First-principles data

When C15 MgCu2 is calculated with vdW-DF2, the volume is 15.6 Å³/atom. Experimentally, it has a volume of 14.42 Å³/atom (diffraction).
When zero-dimensional perovskite tetracesium lead hexabromide in R-3c, no. 167 is calculated with HSE06, the volume is 44.8 Å³/atom. Experiment gives it a volume of 42.74 Å³/atom (293 K, diffraction).